DFT results

crystal	symmetry	case	experiment	theory	remark	result
RbH₂S₃	C2	-	-	r2SCAN+rVV10	-	density 2.15 g/cm³; energy above competing phases 86 meV/atom; cohesive energy 2.89 eV/atom
RbV₄O₁₀	Immm	-	-	r²SCAN	-	calculated band gap 0.00 eV
lithium niobate-type MgTiO₃	-	-	MgTiO3 (R-3): formation enthalpy -1571.8 kJ/mol (298 K)	r²SCAN	-	formation energy -3.22 eV per atom
Cd₂Zn₃Se₃S₂	Cmc2₁	start: r²SCAN	-	GW (G0W0@r2SCAN)	-	calculated band gap 2.55 eV
Ca₁₁AgCo₈Ge₁₂O₄₈	C2	-	-	r2SCAN+U	the magnetic order is undecided	net magnetic moment 0.01 μB per atom
CsAlTe₂	I4/mcm	-	-	r2SCAN+rVV10	-	mean surface energy of the equilibrium shape 0.29 J/m²; share of the equilibrium shape on its main form of face 37 %; flatness of the equilibrium shape 1; elongation of the equilibrium shape 1.48; sphericity of the equilibrium shape 0.93; formation energy of a 5 nm particle -0.894 eV per atom
SnS	P63mc	-	SnS (Pnma): formation enthalpy -100 kJ/mol (298 K)	r2SCAN+rVV10	-	formation energy -0.41 eV per atom
V3(BO3)2	Pnnm	ion: Cu, by: interstitial, directions: 1	-	HSE06 (on a learned potential's structures, which DFT didn't relax again where its forces were small, with any size correction from that potential's own relaxations, and in HSE06's lattice)	-	migration barrier for interstitial Cu along the easiest path, by HSE06 1.87 eV
PbCu₄Au₃O₁₂	Cmmm	-	-	r²SCAN	-	net magnetic moment 0.00 μB per atom
CaMg(CO₃)₂	P4̄n2	-	-	PBEsol ΔSCF, scaled to measurement	-	estimated energy of Ce³⁺'s lowest 4f-5d absorption 3.28 eV
K₃CuGeSi₃	Pmn2₁	-	-	HSE06	-	calculated band gap 1.58 eV
ZnBeSiO₄	R3	-	-	DD-r2SCANH with spin-orbit coupling	-	excess of the least direct gap over the band gap by DD-r2SCANH 0.02 eV